Calculated properties

crystal & space group & case & functional & remark & result & expt. \\
\hline
W$_{2}$NbSi$_{6}$ & C2/m & neutral vacant W site, 27-site supercell & DFT (PBE) & - & electronic density of states near the Fermi level (within about 0.4 eV) 0.274 states/eV per atom & - \\
PbSn$_{5}$La$_{8}$ & I-4 & - & SCAN & - & electronic density of states near the Fermi level (within about 0.4 eV) 0.551 states/eV per atom & - \\
AgInCl4 & C2/m & - & PBE+D3(BJ) & - & CBM effective mass 0.48 m₀ & - \\
FeSi-type GaPt(001) & - & 5.0 Å thick & DFT (PBE) & - & calculated band gap E$_{g}$ 0.0 eV & bulk GaPt (B20, P213): band gap = 0 eV (a metal, no gap) \\
Be$_{2}$GeSiAs$_{4}$ & I-4 & Te-for-As substitution, on 1 of 16 sublattice sites & r2SCAN meta-GGA & - & lattice parameter along the a axis 5.416 Å; lattice parameter c 10.78 Å; ⟨d⟩ from the doped site to its 4 NNs 2.539 Å; volumetric strain based on volume per atom 1.934 % & - \\
Nb$_{2}$AsP(010) & Imm2 & 5.1 Å thick & DFT (PBEsol) & - & work function 4.5 eV & - \\
cesium monosilicide(001) & Cmcm & 11.7 Å thick & DFT (PBEsol) & - & electronic density of states near the Fermi level (within about 0.2 eV) 0.338 states/eV per atom & - \\
Ag$_{3}$CuI$_{4}$ & P-43m & - & DFT (PBEsol) & doubtful & orientationally averaged electronic relative permittivity ε$_{r}$,∞ 5.939 & - \\
Li$_{2}$GeSe$_{2}$S & Cc & - & DFT (PBEsol) & doubtful & orientationally averaged effective hole mass (harmonic average) 1.246 m₀ & - \\
orthorhombic germanium monoselenide & - & neutral vacant Ge site, 32-site supercell & r2SCAN+rVV10 & - & calculated largest eigenvalue gap in the neighborhood of the Fermi level 1.141 eV; calculated E$_{gap}$ (HOMO-LUMO) 0.000 eV & undoped GeSe (Pnma): band gap = 1.13 eV (single crystal, room-temperature absorption) \\
SnPt2S2Te4 & - & sheet & DFT (PBEsol) & - & ionisation energy 5.3 eV & - \\
AlPdHf & F-43m & Ag-for-Pd substitution, dopant: Ag, 25% & DFT (PBE) & doubtful & electronic density of states near the Fermi level (within about 0.4 eV) 0.941 states/eV per atom & - \\
Al$_{2}$GaN$_{3}$(010) & Imm2 & 18.7 Å thick & DFT (PBEsol) & - & electron affinity (EA) 3.3 eV & - \\
In3AlAsP2Sb & Ima2 & - & PET-MAD-S 1.6 (machine-learned potential) & - & formation enthalpy -0.4 eV/atom & - \\
Cd$_{2}$Zn$_{3}$S$_{3}$Se$_{2}$ & Cm & - & revPBE+D3(BJ) & doubtful: it includes the strain energy of another functional's geometry & excess enthalpy over a mechanical mixture of Cm Cd$_{5}$S$_{3}$Se$_{2}$ and Cm Zn$_{5}$S$_{3}$Se$_{2}$ 7.568 meV per atom & - \\
rock-salt lutetium monobismuthide(001) & Fm-3m & 9.2 Å thick & optB86b-vdW & - & work function 4.0 eV & - \\
wurtzite MgS & P63mc & (10-10) surface, 10.5 Å film & r2SCAN meta-GGA & - & electron affinity (EA) 2.7 eV & - \\
dicopper antimonide(100) & P4/nmm & 4.0 Å thick & DFT (PBE) & - & mean distance to the closest neighbouring atom 2.527 Å; geometric slab thickness excluding atomic radii 3.032 Å; shortest interatomic contact 2.444 Å & - \\
PbMgO$_{2}$ & P4mm & two-dimensional structure, number of layers: 1 & r2SCAN+rVV10 & - & cleaving energy 0.3 J/m^2 & - \\
hexagonal tungsten monocarbide & P-6m2 & neutral O in an interstitial position, 36-site supercell & DFT (PBEsol) & - & maximum change in position of a host atom 0.623 Å & - \\
sodium bismuth disulfide & - & (11-20)-cut slab, ~8 Å thick ({110} of the parent cubic lattice) & DFT (PBEsol) & - & lattice parameter along the a axis 6.950 Å; b-axis length 7.109 Å; mean distance to the closest neighbouring atom 2.628 Å; z$_{max}$ − z$_{min}$ of the atomic positions 5.962 Å & - \\
AlGa$_{2}$N$_{2}$As & P3m1 & O-for-N substitution (next to 1 Al and 3 Ga), dopant: O, 12.5% & DFT (PBEsol) & - & lattice parameter along the a axis 3.403 Å; lattice parameter c 8.631 Å; ⟨d⟩ from the doped site to its 4 NNs 2.078 Å; volumetric strain based on volume per atom 2.056 % & - \\
BaSi$_{6}$N$_{8}$ & Imm2 & - & HSE06@PBE & - & calculated largest eigenvalue gap in the neighborhood of the Fermi level 4.568 eV; calculated E$_{gap}$ (HOMO-LUMO) 4.568 eV & - \\
Li2MgBi & P4/mmm & - & RPBE & - & V/N 22 A^3/atom & - \\